Within rigid-ion Morse (force field), ferroelectric orthorhombic ZrO$_2$ is found to have a cell volume per atom of 11 Å3/atom. Measurements on it find a volume of 11.28 Å³/atom (diffraction).
wurtzite HgSe [P6$_3$mc, No. 186] was studied in DFT-r2SCAN, where its cell volume per atom equals 30 Å3/atom. Measurements on HgSe (F-43m) find a volume of 27.98 Å³/atom (diffraction).
Within DFT-PBEsol, GeZrO4 [Cmmm] is found to have a cell volume per atom of 11 Å3/atom. Experimentally, GeZrO4 (I41/a) has a volume of 10.41 Å³/atom (diffraction).
Cs3KP2O6F2 [Pmn21] was studied in DFT-PBEsol, where its cell volume per atom equals 19 Å3/atom.
Within DFT-PBEsol, Cu$_2$Ga$_2$Se$_3$S [I4/mmm, No. 139] is found to have a cell volume per atom of 17 Å3/atom.
ZrTaNbN$_3$ [Cm, No. 8] was studied in DFT-PBE, where its cell volume per atom equals 11 Å3/atom.
Hf2V2TiN5 [Immm] was studied in DFT-PBEsol, where its cell volume per atom equals 10 Å3/atom.
TaNb3N4Br4 [P3m1] was studied in DFT (LDA), where its cell volume per atom equals 17 Å3/atom.
ZrTaC2 [P4/mmm] was studied in r2SCAN+D3(BJ)-ATM, where its cell volume per atom equals 12 Å3/atom.
YCo$_2$Ge$_2$ [I4/mmm, No. 139] was studied in MACE-MPA-0 (machine-learned potential), where its cell volume per atom equals 16 Å3/atom.
Within MACE-MPA-0 (machine-learned potential), In5AlPSb5 [P1] is found to have a cell volume per atom of 33 Å3/atom.
In$_6$AsP$_2$Sb$_3$ [P31m, No. 157] was studied in PET-OMAD-S (machine-learned potential), where its cell volume per atom equals 30 Å3/atom.
BaCd2P2 [C2/m] was studied in DFT-PBEsol, where its cell volume per atom equals 25 Å3/atom.
Within PET-MAD-S 1.6 (machine-learned potential), AlGa$_7$As$_4$Sb$_4$ [Pm, No. 6] is found to have a cell volume per atom of 26 Å3/atom.
Within SevenNet-l3i5 (machine-learned potential), HfTiO$_4$ [P$\bar{4}$2$_1$m, No. 113] is found to have a cell volume per atom of 12 Å3/atom.
Within DFT-PBE, ReCoP [Pnma] is found to have a cell volume per atom of 12 Å3/atom.
Within MACE-MPA-0 (machine-learned potential), K2Y2SO3 [Pm] is found to have a cell volume per atom of 19 Å3/atom.
LaO [Fm-3m] was studied in SevenNet-l3i5 (machine-learned potential), where its cell volume per atom equals 17 Å3/atom.
HfZr$_3$O$_8$ [I$\bar{4}$2m, No. 121] was studied in DFT-PBEsol, where its cell volume per atom equals 11 Å3/atom.
Within DFT-PBE, La$_2$Au$_6$SnSiAl$_2$ [C2/m, No. 12] is found to have a cell volume per atom of 21 Å3/atom.
Within MACE-MPA-0 (machine-learned potential), Ta$_3$NbP$_4$ [C2, No. 5] is found to have a cell volume per atom of 15 Å3/atom.
TiAu$_4$ [I4/m, No. 87] was studied in EAM (force field), where its cell volume per atom equals 17 Å3/atom.
Within PET-OMat-S (machine-learned potential), TaVO$_4$ [Cmmm, No. 65] is found to have a cell volume per atom of 12 Å3/atom.
AuCu$_2$Sn$_3$ [C2/m, No. 12] was studied in DFT-PBEsol, where its cell volume per atom equals 20 Å3/atom.
HfSSe [P3m1, No. 156] was studied in PET-MAD-S 1.6+D3(BJ) (machine-learned potential), where its cell volume per atom equals 24 Å3/atom.
MoSiC$_2$ [P6$_3$mc, No. 186] was studied in DFT-PBEsol, where its cell volume per atom equals 11 Å3/atom.
CeRuPO [P4/nmm, No. 129] was studied in CHGNet 0.3.0 (machine-learned potential), where its cell volume per atom equals 16 Å3/atom.
L12 NbRu$_3$ [Pm$\bar{3}$m, No. 221] was studied in DFT-PBE, where its cell volume per atom equals 15 Å3/atom.
YSc2N3 [I4/mmm] was studied in PET-MAD-S 1.6 (machine-learned potential), where its cell volume per atom equals 13 Å3/atom.
Within DFT-PBEsol, Sc3BIn [R-3m] is found to have a cell volume per atom of 20 Å3/atom. Measurements on Sc3BIn (Pm-3m) find a volume of 18.96 Å³/atom (diffraction).
trirutile Li$_2$TiF$_6$ was studied in DFT-PBE, where its cell volume per atom equals 11 Å3/atom. In experiments on Li2TiF6 (P42/mnm), the volume is 10.64 Å³/atom (diffraction).
NbAs$_2$ [I4/mmm, No. 139] was studied in PET-OMat-S (machine-learned potential), where its cell volume per atom equals 17 Å3/atom. As measured, NbAs2 (C2/m) has a volume of 18.01 Å³/atom (295 K, diffraction).